Simulation summary

Calculations on NbMo (Cmmm) with LDA yield a volume per atom of 15.9 Å³/atom.
Calculations on TiGeSi (Fdd2) (+1.6% biaxial strain in the (001) plane) with PBEsol yield a volume per atom of 15.1 Å³/atom.
Calculations on BaSrHfZrO$_6$ (F$\bar{4}$3m) (-2% isotropic strain within the (001) plane) with r2SCAN yield a volume per atom of 13.9 Å³/atom.
With PBE, we obtain for Mn$_2$PBr (R3m) (remark: not the ground state) a volume per atom of 25.3 Å³/atom.
With CHGNet 0.3.0 (machine-learned potential), we obtain for TiNbO4 (Cmmm) a volume per atom of 11.5 Å³/atom.
With LDA, we obtain for magnesium metastannate (R32) (uniaxially strained by -1.2% along [11$\bar{2}$0]) a volume per atom of 11.0 Å³/atom.
With PET-OMat-S (machine-learned potential), we obtain for TiCo (P-6m2) a volume per atom of 13.4 Å³/atom.
Calculations on LiMg$_{14}$Ga (Amm2) with PET-OMat-S (machine-learned potential) yield a volume per atom of 21.9 Å³/atom.
Calculations on Ti$_2$InN MAX phase (under 3 GPa) with PBEsol yield a volume per atom of 13.8 Å³/atom.
Calculations on NiCoAl$_2$ (P4/mmm) with PBEsol yield a volume per atom of 11.5 Å³/atom.
Calculations on Sn4S7Se (R3m) (+1.2% uniaxial strain along [11-20]) with PBEsol yield a volume per atom of 23.7 Å³/atom.
With LDA, we obtain for ZrTiSe$_4$ (P$\bar{4}$m2) a volume per atom of 21.4 Å³/atom. Experimentally, ZrTiSe4 (P2/m) has a volume of 23.13 Å³/atom (diffraction).
With PBEsol, we obtain for ScAl$_2$GaO$_6$ (R3) a volume per atom of 9.6 Å³/atom.
Calculations on NbFeCo$_3$Cu$_3$ (P$\bar{4}$m2) with PBEsol yield a volume per atom of 11.5 Å³/atom.
With PBE, we obtain for Mn$_2$Fe$_4$CdGe (R$\bar{3}$m) a volume per atom of 12.7 Å³/atom.
Calculations on scheelite strontium tungstate (I4$_1$/a) (under 5 GPa) with rev-vdW-DF2 yield a volume per atom of 14.0 Å³/atom.